PBE+D3 run on rock-salt lithium chloride (space group #225), (001) face, 10.3 Å film finished: ionization energy = 6.97 eV
PBEsol run on cubic molybdenum (space group #229), (111) face, 12.8 Å film finished: work function φ = 4.06 eV; vs lab value: work function = 4.3 eV (single crystal, (111) face, thermionic emission)
PBE+D3(BJ) run on MoVS2Te2 (space group P-6m2) finished: a = 3.269 angstrom, lattice parameter c = 12.95 angstrom
PBEsol+D3 run on rhombohedral magnesium germanium nitride (space group #160), neutral nitrogen monovacancy (next to 3 Ge and 1 Mg), 28-atom cell, from the pure elements (remark: doubtful: it includes the strain energy of another functional's geometry) finished: defect formation energy = 2.81 eV
r2SCAN run on rhombohedral yttrium monoaluminate (space group #167), cadmium incorporated on the aluminum sublattice, 1 in 8 finished: computed largest E_g near the Fermi energy = 4.989 eV, computed occupied-unoccupied gap = 0.000 eV
MACE-MPA-0 (machine-learned potential) run on monoclinic Ge4Si (space group #12) finished: cell volume per atom = 22.6 Å³/atom
LDA run on rock-salt lithium fluoride, neutral fluorine monovacancy, 32-atom cell finished: total magnetization of the cell = 1 Bohr magnetons, largest local spin magnetic moment μ_spin = 0.114 Bohr magnetons
PBEsol run on trigonal PbGe2Si3C6 (space group #157) finished: polycrystalline longitudinal sound velocity = 7.980 km/s, v_t (polycrystal) = 4.913 km/s, θ_D from the mean sound velocity = 706.0 K
PBE run on HfNi2Si2 (space group I4/mmm), (100) surface, 5.6 Å film finished: work function φ = 4.41 eV
PBE0@PBE run on tungstenite (tungsten(IV) sulfide) (space group #194), 2D sheet, 4 layers finished: ionization energy = 5.75 eV; vs lab value: WS2 (R3m): ionisation energy = 5.74 eV (film, 1 layer)
MACE-MPA-0 (machine-learned potential) run on monoclinic Sn2GeSiO8 (space group #5) finished: θ_D from the mean sound velocity = 282.1 K
PBE run on Li2MgAg3 (space group P-3m1) finished: near-Fermi-level density of states (DOS, window half-width ≈ 0.4 eV) = 0.316 states/eV per atom, ω_max(Γ) of the simulation cell = 332.5 cm⁻¹, Drude plasma energy ħω_p averaged over directions = 7.277 eV, Drude ħω_p (ab-plane component) = 7.349 eV, bare c-axis plasma frequency ω_p,c = 7.132 eV, bulk resistivity × MFP, directional mean = 9.835 10⁻¹⁶ Ω m²
PET-OMat-S (machine-learned potential) run on wurtzite tin monocarbide (space group #186) finished: cell volume per atom = 16.4 Å³/atom
SevenNet-0 (machine-learned potential) run on orthorhombic NbW3S8 (space group #25), neutral sulfur monovacancy (site 2 of 4), 24-atom cell, from the pure elements (remark: doubtful: it includes the strain energy of another functional's geometry) finished: defect formation energy = 2.39 eV
PBE run on rhombohedral rubidium(I) oxide (space group #166), (11-20) face, 10.7 Å film finished: computed bandgap energy = 0.34 eV
PW91 run on CaAgCoAs2 (space group I-4m2), (100) surface, 4.1 Å film finished: work function φ = 4.64 eV